Calculated properties

Q: What does LDA give for Sb substituting for Si (site 5 of 6) in HfZrTi2Si8 [Cm] (1 in 16) (remark: doubtful: it includes the strain energy of another functional's geometry)?
A: The substitution energy is 1.9 eV.

Q: What does GGA-PBE give for Co2GeSi(100) [P2_1, #4] (13.6 Å thick film)?
A: The mean distance to the nearest neighbour is 2.337 Å, the distance between the film's outermost nuclei is 12.30 Å and the shortest distance between two atoms is 2.282 Å.

Task: estimate the GGA-PBEsol result for CdZnTe2(11-20) [P3m1, #156] (4.4 Å thick film).
Answer: calculated band gap 2.5 eV

Task: estimate the WC result for EuPbS2 [R-3m, #166].
Answer: largest spin moment on one atom 6.774 μB

Task: estimate the GGA-PBE result for the (11-20) surface of KTiS2 [R-3m] (7.3 Å film).
Answer: net magnetic moment 0.2 μB per atom

Task: estimate the GGA-PBEsol result for GdPd3(111) [Pm-3m, #221] (7.1 Å thick film).
Answer: net magnetic moment 1.8 μB per atom

Q: What does PBE+D3(BJ) give for S [P3121]?
A: The volume is 24 Å³ per atom.
Experimentally, S (Fddd) has a volume of 25.52 Å³/atom (diffraction).

Q: What does HSE06@PBE give for Sr4Al3GaSi4H4 [P3m1, #156]?
A: The calculated band gap is 0.9 eV.

Q: What does GGA-PBE give for a (111) film of Pt (about 12 Å thick, with Ni for the outermost Pt)?
A: The mean distance to the nearest neighbour is 2.618 Å, the height between the outermost atoms is 8.660 Å and the distance from a replaced site to the nearest atom of the rest of the film is 2.571 Å.

Q: What does GGA-PBEsol give for Co2Pd(001) [Immm, #71] (15.8 Å thick film)?
A: The mean distance to the nearest neighbour is 2.474 Å, the distance between the film's outermost nuclei is 14.21 Å and the shortest distance between two atoms is 2.456 Å.

Q: What does optB86b-vdW give for the (11-20) surface of MoP [P-6m2] (4.9 Å film)?
A: The work function is 4.9 eV.

Q: What does GGA-PBEsol give for HgSnN2 [R3m, #160]?
A: The density of states within about 0.2 eV of the Fermi level is 0.244 states/eV per atom and the mean Fermi velocity is 1.956 10⁵ m/s.

Task: estimate the r2SCAN+D3(BJ) result for TaSnS2Se2 [Pm, #6].
Answer: mean spacing of the layers 5.953 Å

Task: estimate the HSEsol result for ScGa3Al2N6 [P3m1, #156].
Answer: calculated widest gap near the Fermi level 3.864 eV and calculated gap between filled and empty levels 3.864 eV

Task: estimate the PBE+D3(BJ) result for a sheet of Sb4SSeTe4 [C2/m] (2 layers).
Answer: calculated smallest direct gap 0.469 eV

Q: What does HSE06@PBE give for the (001) surface plane of bismuth orthophosphate (BiPO4) [Cmcm, #63] (7.2 Å thick film)?
A: The calculated band gap is 5.6 eV.
Experiment gives BiPO4 (P21/c) an optical gap of 3.8 eV (from a Tauc plot for an indirect gap, at an unstated temperature, by diffuse reflectance, on a powder).

Q: What does PBE+D3(BJ) give for NbWSn2S8 [Cm, #8]?
A: The mean spacing of the layers is 5.753 Å.

Q: What does WC give for a (010) film of titanium monosilicide (TiSi) (ca. 8 Å thick, outermost titanium exchanged for tantalum)?
A: The density of states within about 0.2 eV of the Fermi level is 0.665 states/eV per atom.

Q: What does GGA-PBE give for half-Heusler LiCdP [F-43m]?
A: The volume is 19 Å³ per atom.

Q: What does GGA-PBEsol give for a neutral Hf vacancy in a sheet of HfSTe (under +2.4% of biaxial strain in its plane, 36-atom cell, from the pure elements)?
A: The formation energy is 4.7 eV.

Q: What does GGA-PBE give for a Hg dopant on an Al site in OsAl2 [I4/mmm, #139] (-1.6% (001) epitaxial strain, dopant fraction 1/32) (remark: doubtful)?
A: The net spin moment of the cell is 0.222 μB and the largest spin moment on one atom is 0.007 μB.

Task: estimate the SevenNet-l3i5 (machine-learned potential) result for a neutral Al antisite on the Ca site in C15 CaAl2 (in the aluminum-rich limit, using a cell of 24 atoms).
Answer: formation energy 0.6 eV

Q: What does LDA give for TaTiSi2(010) [Cmmm, #65] (11.1 Å thick film)?
A: The mean distance to the nearest neighbour is 2.550 Å, the distance between the film's outermost nuclei is 8.927 Å and the shortest distance between two atoms is 2.519 Å.

Q: What does MS2 give for a neutral Mg monovacancy in magnesium telluride (MgTe) [Cmc2_1, #36] (biaxial ε_∥ = +1.5% on (10-10), 32 atoms/cell)?
A: The calculated widest gap near the Fermi level is 2.545 eV and the calculated gap between filled and empty levels is 0.000 eV.
When undoped MgTe (phase not stated) is measured, the band gap is 3.5 eV (approximate value).